First-principles data

KIBr₂ [R3̄m] | MS1 | mean atomic volume: 39 Å^3/atom
Rb2MgI4 [I4/mmm] | DFT-r2SCAN | mean atomic volume: 44 Å^3/atom
Ti₅VNiPd [Pmm2], +4.5% biaxial strain in the (100) plane | optB88-vdW | mean atomic volume: 16 Å^3/atom
ZnSnF₆ [R3̄] | AM05 (remark: doubtful: it relaxed to a cell whose proportions differ from the given one's by over 8%) | mean atomic volume: 13 Å^3/atom [expt.: volume = 13.55 Å³/atom (diffraction)]
hexagonal-diamond Ge | DFT-r2SCAN | mean atomic volume: 23 Å^3/atom [expt.: Ge (Fd-3m): volume = 22.64 Å³/atom (298 K, diffraction)]
Ba₄O₃F₂ [C2/m] | PET-OMAD-S (machine-learned potential) | mean atomic volume: 23 Å^3/atom
SnGeO4 [Cmmm] | rigid-ion Morse (force field) | mean atomic volume: 11 Å^3/atom
TeO₃ [R3̄c], -0.8% biaxial strain in the (10-10) plane | rMS-RPBEl | mean atomic volume: 12 Å^3/atom [expt.: unstrained TeO3 (R-3c): volume = 11.27 Å³/atom (diffraction)]
Cu₂HgGeTe₂SSe [Cm] | MS-PBEl | mean atomic volume: 25 Å^3/atom
tau-MnAl [P4/mmm], -2.4% biaxial strain in the (110) plane | DFT-PBEsol | mean atomic volume: 12 Å^3/atom
zinc-blende CdTe [F-43m] | PET-OMAD-S (machine-learned potential) | mean atomic volume: 34 Å^3/atom [expt.: volume = 34.01 Å³/atom (diffraction)]
ScNbO₄ [C2/m], +0.8% biaxial strain in the (001) plane | r²SCAN+D3(BJ)-ATM | mean atomic volume: 14 Å^3/atom